With r2SCAN+rVV10, we obtain for ThAsPo3 (space group P4/nmm, #129) a magnetic moment of 0.00 μB per atom. With r²SCAN, we obtain for ZnGa4O4(PO4)2 (space group I-4, #82) a volume per atom of 13.5 Å3/atom. Calculations on HoScB4 (space group Pbam, #55) with r²SCAN (remark: 4f moments left out) yield a magnetic moment of 0.00 μB per atom. Calculations on LiAlTi2N4 (space group P2/m) with r²SCAN yield a magnetic moment of 0.00 μB per atom. With r²SCAN, we obtain for magnesium imide (space group P4/nmm, #129) a volume per atom of 11.3 Å3/atom. In the lab, MgNH (P6/m) shows a volume of 11.87 Å³/atom (300 K, diffraction). With GGA-PBEsol, we obtain for PdAg2 (space group I4/mmm, #139) a magnetic moment of 0.00 μB per atom. Calculations on RaB2S4 (space group I4, #79) (temperature: 300) with Boltzmann equation in PBEsol yield an isotropic average of κ_ph at room temperature from the Peierls-Boltzmann equation at the PBEsol level of 7.13 W/m-K. With r²SCAN, we obtain for As4Te3S3 (space group P21, #4) a magnetic moment of 0.00 μB per atom.